DFT results

- ordered Sc0.5Al0.5N [P3m1, No. 156]: GGA-PBEsol energy of formation -1.55 eV per atom
- TiTaAl4 [Amm2, No. 38]: MACE-MPA-0 (machine-learned potential) energy of formation -0.35 eV per atom
- GaAl5As2P4 [Cm, No. 8]: DFT-LDA (remark: doubtful: it includes the strain energy of another functional's geometry) energy of formation -0.30 eV per atom
- Hf2TiSnO8 [P2, No. 3]: GGA-PBE energy of formation -2.86 eV per atom
- TaVN2 [P31m, No. 157]: AM05 (remark: doubtful: it includes the strain energy of another functional's geometry) energy of formation -1.16 eV per atom
- K2SBr3I3 [R3m, No. 160]: GGA-PBEsol energy of formation -0.86 eV per atom
- Nb3Sn [Pm-3m, No. 221]: PBE+rVV10L (remark: doubtful: it includes the strain energy of another functional's geometry) energy of formation -0.10 eV per atom [measured: NbSn0.3333 (alloy, Pm-3n): formation enthalpy -0.1678 eV/atom (298 K, Knudsen effusion mass spectrometry at high temperature)]
- ordered ZnS0.5Se0.5 [Pmc21, No. 26]: MACE-MPA-0 (machine-learned potential) energy of formation -0.76 eV per atom
- GaAlO3 [R3, No. 146]: DFT-LDA energy of formation -2.68 eV per atom
- YNi2B2C [I4/mmm, No. 139]: GGA-PBE energy of formation -0.54 eV per atom
- TiMo3CN [Imm2, No. 44]: PET-OMAD-S (machine-learned potential) energy of formation -0.52 eV per atom
- ordered Ga0.2Al0.8Sb [Imm2, No. 44]: GGA-PBEsol energy of formation -0.13 eV per atom
- orthorhombic Co2P: r²SCAN (remark: doubtful: it includes the strain energy of another functional's geometry) energy of formation -0.36 eV per atom [measured: formation enthalpy -44.8 kcal/mol (298 K)]
- ordered W0.5Mo0.5GeSi [C2/m, No. 12]: GGA-PBEsol energy of formation -0.31 eV per atom
- B2CTe [R3m], sheet, 1 layer: rev-vdW-DF2 energy of formation 0.82 eV per atom
- ordered TiS1.5Te0.5 [P3m1, No. 156]: rev-vdW-DF2 (remark: doubtful: it includes the strain energy of another functional's geometry) energy of formation -1.14 eV per atom
- Sr2CuO3 [Immm]: GGA-PBE energy of formation -2.09 eV per atom
- BiSb3Se3Te3 [Pm], sheet, 1 layer: LAK (remark: doubtful: it includes the strain energy of another functional's geometry) energy of formation -0.12 eV per atom
- Cu2AgTaSe4 [P-42m]: GGA-PBEsol energy of formation -0.45 eV per atom
- RhF3 [R-3c, No. 167]: PET-MAD-S 1.6 (machine-learned potential) energy of formation -1.82 eV per atom [measured: formation enthalpy -143.6 kcal/mol (298 K)]
- HgMg4Te5 [I-4]: SevenNet-0 (machine-learned potential) energy of formation -0.75 eV per atom
- Cd6SeTe5 [Cm]: DFT-LDA energy of formation -0.39 eV per atom
- GeSb2Se2Te2 [R3m], sheet, 1 layer: GGA-PBE (remark: doubtful: it includes the strain energy of another functional's geometry) energy of formation -0.14 eV per atom
- Sn3S4Se2 [C2/m, No. 12], two-dimensional crystal, 1 layer: PET-MAD-S 1.6+D3(BJ) (machine-learned potential) energy of formation -0.47 eV per atom